We ran r²SCAN on Cd2PbSeTe2 in Cm and found that its theoretical smallest direct gap is 1.850 eV. We ran DD-r2SCANH on GaSc3Ca2Te8 in Pm (on the lattice of Ca2Al3GaTe8) and found that its theoretical smallest direct gap is 2.079 eV. We ran HSE06 on 3C-AlN (-1.5% uniaxial strain along [111], other dimensions held) and found that its theoretical smallest direct gap is 5.624 eV. As measured, AlN (F-43m) has a smallest direct gap of 5.93 eV (film, spectroscopic ellipsometry). We ran DSH on BaSrZrS4 in P21/m and found that its theoretical smallest direct gap is 4.071 eV. We ran HSE06 on TaBi2NaO6 in R3 (+3% biaxial strain in the (10-10) plane, other dimensions held) and found that its theoretical smallest direct gap is 4.389 eV. We ran PBEsol on Al2BP2As in I-4m2 (+2% uniaxial strain along [100], other dimensions held) and found that its theoretical smallest direct gap is 0.573 eV. We ran GLLB-SC on Cs2KZrOH5 in I4mm (+1% uniaxial strain along [100]) and found that its theoretical smallest direct gap is 5.045 eV. We ran HSE06 on YInGe2O7 in C2 (-1% biaxial strain in the (001) plane) and found that its theoretical smallest direct gap is 4.838 eV. When SnPb2STe2 in P3m1 (-0.8% biaxial strain in the (0001) plane) is calculated with HSE06, the theoretical smallest direct gap is 0.772 eV, the energy relative to the unstrained cell is 0.884 meV/atom and the mean in-plane stress, positive in tension is -0.563 GPa. When R-Nb2O5 (+1.8% shear strain between [010] and [001]) is calculated with B1WC, the theoretical smallest direct gap is 4.303 eV. In experiments on unstrained Nb2O5 (orthorhombic, Pbam), the band gap is 3.5 eV. When ordered AlAs0.2Sb0.8 in R3m is calculated with PBEsol, the theoretical smallest direct gap is 0.392 eV. When cubic antiperovskite SnCa3O (-4.5% uniaxial strain along [111]) is calculated with HSE06, the theoretical smallest direct gap is 0.335 eV, the energy relative to the unstrained cell is 19.36 meV/atom and the uniaxial stress, positive in tension is -6.260 GPa. When HfCaN2 in I-42d is calculated with LDA, the theoretical smallest direct gap is 2.615 eV. We ran r²SCAN on Sr2BaO3 in P-3m1 and found that its theoretical smallest direct gap is 3.178 eV. We ran GW (G₀W₀@r2SCAN) on PdCaF6 in Fm-3m and found that its theoretical smallest direct gap is 6.387 eV. When SnPS3 in R-3 (-1% uniaxial strain along [11-20]) is calculated with HSE06, the theoretical smallest direct gap is 2.383 eV. We ran HSEsol on In7PSb6 in I-4m2 and found that its theoretical smallest direct gap is 0.200 eV. When Tl2BaTe4 in Cccm is calculated with HSE06, the theoretical smallest direct gap is 0.969 eV. When RbClF6 in R-3m (on the lattice of RbBrF6) is calculated with r2SCAN0, the theoretical smallest direct gap is 5.463 eV. We ran HSE06 on SnLiNO in R3m and found that its theoretical smallest direct gap is 2.237 eV. When GaYCO in R-3m (-4.5% uniaxial strain along [1-100]) is calculated with DD-r2SCANH, the theoretical smallest direct gap is 2.556 eV. We ran DD-RSH-CAM on GaPS2Se2 in C2 and found that its theoretical smallest direct gap is 3.463 eV. We ran WC on Mg3SSe2 in P3m1 and found that its theoretical smallest direct gap is 2.583 eV. When NbS2Cl2 in C2/m (on the lattice of NbSe2Cl2) is calculated with r2SCAN+D3(BJ), the theoretical smallest direct gap is 1.631 eV.